{"compound": "wurtzite BN", "system": "antimony atom occupying a boron lattice site (Sb_B), 1 in every 24 substituted", "method": "HSE", "calculated widest gap near the Fermi level [eV]": 3.761, "calculated gap between filled and empty levels [eV]": 1.990, "expt.": "undoped BN (hexagonal, P63/mmc): band gap = 6.4 eV (approximate)"}
{"compound": "In₂GaAl₃N₆", "space_group": "#146", "system": "neutral indium-site vacancy (V_In) (site 1 of 2), 48-atom simulation cell", "method": "GW (G0W0 from r2SCAN)", "calculated widest gap near the Fermi level [eV]": 1.129, "calculated gap between filled and empty levels [eV]": 1.113}
{"compound": "Mg4SnSiO8", "space_group": "P3m1", "system": "neutral Sn interstitial, 42-atom cell", "method": "HISS", "calculated widest gap near the Fermi level [eV]": 3.645, "calculated gap between filled and empty levels [eV]": 3.645}
{"compound": "Ca₂SnGeSe₄", "space_group": "#10", "system": "neutral selenium-site vacancy (V_Se) (next to 3 Ca, 1 Ge and 2 Sn), 32-atom simulation cell", "method": "r2SCAN+rVV10", "calculated widest gap near the Fermi level [eV]": 1.159, "calculated gap between filled and empty levels [eV]": 1.159}
{"compound": "K₂TeBr₆", "space_group": "#14", "method": "evGW0@r2SCAN", "calculated widest gap near the Fermi level [eV]": 4.217, "calculated gap between filled and empty levels [eV]": 4.217, "expt.": "optical gap = 2.17 eV (optical)"}
{"compound": "BaCa₂As₂O₈", "space_group": "#148", "system": "neutral arsenic-site vacancy (V_As), 26-atom simulation cell", "method": "HSE", "remark": "doubtful: the cell, or its vacuum, may be too small for this result", "calculated widest gap near the Fermi level [eV]": 3.053, "calculated gap between filled and empty levels [eV]": 3.053, "largest spin moment on one atom [μB]": 0.583}
{"compound": "chalcopyrite CuGaSe₂", "system": "hafnium atom occupying a gallium lattice site (Hf_Ga), 25% Hf-doped", "method": "HSE", "remark": "doubtful: the moment doesn't fit the electron count, so bands are partly filled on this k-mesh", "calculated widest gap near the Fermi level [eV]": 1.224, "calculated gap between filled and empty levels [eV]": 0.000, "net spin moment of the cell [μB]": 0.749, "largest spin moment on one atom [μB]": 0.387, "expt.": "undoped CuGaSe2 (I-42d): band gap = 1.68 eV (bulk)"}
{"compound": "HgZnS₂", "space_group": "#26", "system": "cadmium atom occupying a mercury lattice site (Cd_Hg), 12.5% Cd-doped", "method": "DSH", "calculated widest gap near the Fermi level [eV]": 2.096, "calculated gap between filled and empty levels [eV]": 2.096}
{"compound": "ZrS₃", "system": "2D sheet", "method": "HSE", "calculated widest gap near the Fermi level [eV]": 2.055, "calculated gap between filled and empty levels [eV]": 2.055}
{"compound": "GaAl₃B₂As₆", "space_group": "#156", "system": "tellurium atom occupying an arsenic lattice site (Te_As) (site 6 of 6), 1 in every 18 substituted", "method": "HSE", "calculated widest gap near the Fermi level [eV]": 1.018, "calculated gap between filled and empty levels [eV]": 0.000}
{"compound": "Ba₂LuInSe₅", "space_group": "#4", "system": "neutral indium-site vacancy (V_In), 36-atom simulation cell", "method": "AM05", "calculated widest gap near the Fermi level [eV]": 1.040, "calculated gap between filled and empty levels [eV]": 0.200}
{"compound": "GeSi₇", "space_group": "#1", "system": "neutral germanium-on-silicon antisite (Ge_Si) (site 5 of 14), 32-atom simulation cell", "method": "HSE", "calculated widest gap near the Fermi level [eV]": 1.119, "calculated gap between filled and empty levels [eV]": 1.119}
{"compound": "InSbSe₃", "system": "neutral selenium-site vacancy (V_Se) (next to 1 In and 2 Sb) in a sheet, 20-atom simulation cell", "method": "LDA", "calculated widest gap near the Fermi level [eV]": 0.259, "calculated gap between filled and empty levels [eV]": 0.033}
{"compound": "K2SrZn2S4", "space_group": "C2/m", "system": "neutral Sr interstitial, 27-atom cell", "method": "DD-RSH-CAM", "calculated widest gap near the Fermi level [eV]": 2.827, "calculated gap between filled and empty levels [eV]": 2.827}
{"compound": "scheelite-type BaMoO₄", "system": "tin atom occupying a molybdenum lattice site (Sn_Mo), 1 in every 8 substituted", "method": "DD-r2SCANH", "remark": "doubtful: the run may have ended in a false, metastable or unconverged electronic or spin state", "calculated widest gap near the Fermi level [eV]": 3.789, "calculated gap between filled and empty levels [eV]": 0.000, "expt.": "undoped BaMoO4 (scheelite, I41/a): optical gap = 4.3 eV (powder, solid-state synthesis at 900 C, crystallite size 154 nm, UV-Vis absorption)"}
{"compound": "Mg₃Zn₅O₈", "space_group": "#42", "system": "copper atom occupying a magnesium lattice site (Cu_Mg) (site 2 of 2), 1 in every 6 substituted", "method": "LDA+U", "calculated widest gap near the Fermi level [eV]": 1.380, "calculated gap between filled and empty levels [eV]": 1.380}